Benchmark for LaRh2As2 (P4/nmm)

### Band gap
| source | value | notes |
|---|---|---|
| measured | 0 eV | tetragonal CaBe2Ge2-type, metallic, no gap |
| GGA-PBE | 0.00 eV | calculated |
| LAK | 0.00 eV | calculated |
| DFT-LDA | 0.00 eV | calculated |
| r2SCAN meta-GGA | 0.00 eV | calculated |
| PW91 | 0.00 eV | calculated |
| r2SCAN+rVV10 | 0.00 eV | calculated |
| WC | 0.00 eV | calculated |
| vdW-DF | 0.00 eV | calculated |

### Lattice constant a
| source | value | notes |
|---|---|---|
| measured | 4.313 Å | tetragonal CaBe2Ge2-type, powder XRD |
| measured | 4.314 Å | CaBe2Ge2-type tetragonal, 300 K, x-ray diffraction |
| measured | 4.315 Å | tetragonal |
| r2SCAN meta-GGA | 4.326 Å | calculated |
| GGA-PBE | 4.337 Å | calculated |

### Debye temperature
| source | value | notes |
|---|---|---|
| measured | 300 K | tetragonal CaBe2Ge2-type, single crystal, calorimetric, relaxation calorimetry |
| r2SCAN meta-GGA | 305 K | calculated |